{"compound": "AlGe10Si", "space_group": "P1", "system": "two solute atoms far from each other", "method": "GFN1-xTB (tight binding)", "defect–defect interaction energy (negative if attractive) [eV]": 0.024}
{"compound": "ordered Hf0.4Zr0.6N", "space_group": "Immm", "method": "PBE", "density of states N(E) averaged over approximately EF ± 0.2 eV [states/eV per atom]": 0.289}
{"compound": "MgCu2-type BaPd2", "system": "point defect Au_Pd, 1 of 16 replaced", "method": "LAK", "remark": "doubtful", "density of states N(E) averaged over approximately EF ± 0.4 eV [states/eV per atom]": 0.282}
{"compound": "fluorite-type SrF2(111)", "system": "10.0 Å thin film", "method": "PBE+D4", "calculated direct band gap [eV]": 6.508}
{"compound": "rock-salt AgCl", "space_group": "Fm-3m", "system": "(001) surface, 14.0 Å film", "experiment": "AgCl (Fm-3m): electron affinity 3 eV", "method": "HSE06@PBE", "electron affinity [eV]": 4.2}
{"compound": "LiAuS", "space_group": "Fddd", "system": "Zn substituting for Li, 1 in 8", "method": "PET-OMat-S (machine-learned potential)", "ΔE_sub [eV]": 2.0}
{"compound": "GaAlP2", "space_group": "P-4m2", "system": "neutral Al vacancy, 32-atom cell, from the pure elements", "method": "PBEsol", "formation energy E_f [eV]": 5.0}
{"compound": "Y3GaAlN5", "space_group": "Cm", "system": "neutral point defect V_Y (site 1 of 3), 30-site supercell", "method": "vdW-DF-cx", "remark": "doubtful: the moment doesn't fit the electron count, so bands are partly filled on this k-mesh", "total magnetization of the cell [μ_B]": 1.632, "highest spin magnetic moment among all atomic sites [μ_B]": 0.215}
{"compound": "alpha-ZrSi(100)", "space_group": "Pnma", "system": "3.5 Å thin film", "method": "LDA", "density of states N(E) averaged over approximately EF ± 0.2 eV [states/eV per atom]": 0.937}
{"compound": "Sn3S2Se", "space_group": "P-3m1", "system": "neutral point defect Sn_S, 24-site supercell", "method": "PBEsol", "mean outward displacement of first-shell atoms from the defect site [Å]": 0.036, "maximum change in position of a host atom [Å]": 0.100}
{"compound": "CrSnO4(100)", "space_group": "Cmmm", "system": "9.8 Å thin film", "method": "PBEsol", "workfunction [eV]": 7.1}
{"compound": "Hf2ZrSnO8", "space_group": "Pmmm", "method": "PBEsol", "E_f [eV per atom]": -3.1}
{"compound": "ZrPt3SeS7", "system": "two-dimensional structure", "method": "PBE", "remark": "doubtful", "electron affinity [eV]": 5.2}
{"compound": "Pb8Se3STe4", "space_group": "R-3m", "method": "PBEsol", "CBM effective mass [m_e]": 0.13}
{"compound": "TaWS2Se2", "space_group": "Pm", "system": "two-dimensional structure, 1-layer", "method": "PBE+D3(BJ)", "remark": "doubtful", "workfunction [eV]": 5.5}
{"compound": "Ni", "space_group": "Fm-3m", "system": "(001) surface, 5.2 Å film", "experiment": "Ni (Fm-3m): mean surface energy 2.28 J/m²", "method": "MEAM (force field)", "surface energy [J m⁻²]": 1.9}
{"compound": "ordered Hf0.5Ti0.5O2", "space_group": "C2", "experiment": "Hf0.5Ti0.5O2 (orthorhombic, Pbcn): optical gap 3.42 eV (film, as deposited, indirect allowed transition, XPS Hf:Ti 0.48:0.52, optical absorption)", "method": "PBE", "calculated bandgap [eV]": 2.5}
{"compound": "ordered In0.5Al0.5N(11-20)", "space_group": "P3m1", "system": "9.9 Å thin film", "method": "PBE", "electron affinity [eV]": 4.2}
{"compound": "K2PtBr4", "space_group": "P4/mmm", "system": "neutral Pt-on-Br antisite, under +2.4% of biaxial strain in the (001) plane (on the ordered crystal's own axes), 28-atom cell, from the pure elements", "method": "AM05", "remark": "doubtful: it includes the strain energy of another functional's geometry", "formation energy E_f [eV]": 5.5}
{"compound": "ZrO2", "system": "film with its surfaces parallel to the (100) planes, t ≈ 9 Å, outermost Zr atoms replaced with Hf", "method": "HSE06", "calculated bandgap [eV]": 4.5}
{"compound": "Pb2F2ClBr", "space_group": "P4mm", "system": "point defect S_Cl, 1 of 4 replaced", "method": "PBE", "a [Å]": 4.161, "length of lattice vector c [Å]": 7.794, "mean dopant-site bond length (CN = 8) [Å]": 3.136, "relative change in volume per atom [%]": 0.208}
{"compound": "ZnAl2", "space_group": "Immm", "system": "(001) surface, 16.9 Å film", "method": "PBE+D3", "calculated bandgap [eV]": 0.0}
{"compound": "Hf3ZrC3N", "space_group": "R3m", "system": "point defect B_C (site 3 of 3), 1 of 12 replaced", "method": "PBEsol", "ΔE_sub [eV]": 1.2}
{"compound": "NbMnSi", "space_group": "P-62m", "system": "point defect Ga_Si (next to 6 Mn and 3 Nb), 11.1% Ga substitution", "method": "WC", "density of states N(E) averaged over approximately EF ± 0.4 eV [states/eV per atom]": 0.750, "spin polarisation in the vicinity of the Fermi level [%]": 14.18, "total magnetization of the cell [μ_B]": 4.54, "highest spin magnetic moment among all atomic sites [μ_B]": 0.984}
{"compound": "Ru2RhCo2", "space_group": "R3m", "method": "PBEsol", "remark": "doubtful", "total magnetic moment per atom [μ_B/atom]": 0.4}
{"compound": "ordered In0.5Ga0.5Te", "space_group": "Pm", "method": "PBEsol", "a [Å]": 7.308, "lattice constant b [Å]": 4.306, "length of lattice vector c [Å]": 10.24, "β angle of the conventional unit cell [deg]": 90.59}
{"compound": "Cd5HgS6", "space_group": "Pm", "system": "neutral Cd vacancy (site 3 of 5), 24-atom cell, from the pure elements", "method": "PBEsol", "formation energy E_f [eV]": 3.8}
{"compound": "Au2AgSn", "space_group": "Cmcm", "system": "(001) surface, 9.9 Å film", "method": "r²SCAN+D3(BJ)", "remark": "doubtful", "density of states N(E) averaged over approximately EF ± 0.2 eV [states/eV per atom]": 0.321}
{"compound": "half-Heusler NiMnSb(110)", "system": "8.3 Å thin film", "method": "PBEsol", "density of states N(E) averaged over approximately EF ± 0.2 eV [states/eV per atom]": 0.338, "highest spin magnetic moment among all atomic sites [μ_B]": 4.104}
{"compound": "Ga2AlAs2Sb", "space_group": "P3m1", "system": "point defect Mg_Ga (next to 1 As and 3 Sb), 1 of 8 replaced", "method": "PBE", "a [Å]": 4.155, "length of lattice vector c [Å]": 10.44, "mean dopant-site bond length (CN = 4) [Å]": 2.691, "relative change in volume per atom [%]": 0.621}
{"compound": "BaPbS2", "space_group": "P21/c", "method": "PBEsol", "remark": "doubtful: it includes the strain energy of another functional's geometry", "E_f [eV per atom]": -1.3}
{"compound": "ZnIn2Te4", "space_group": "C2", "experiment": "ZnIn2Te4 (I-4): band gap 1.4 eV (roughly, a direct gap, at an unstated temperature, by optical absorption)", "method": "PBEsol", "calculated bandgap [eV]": 0.8}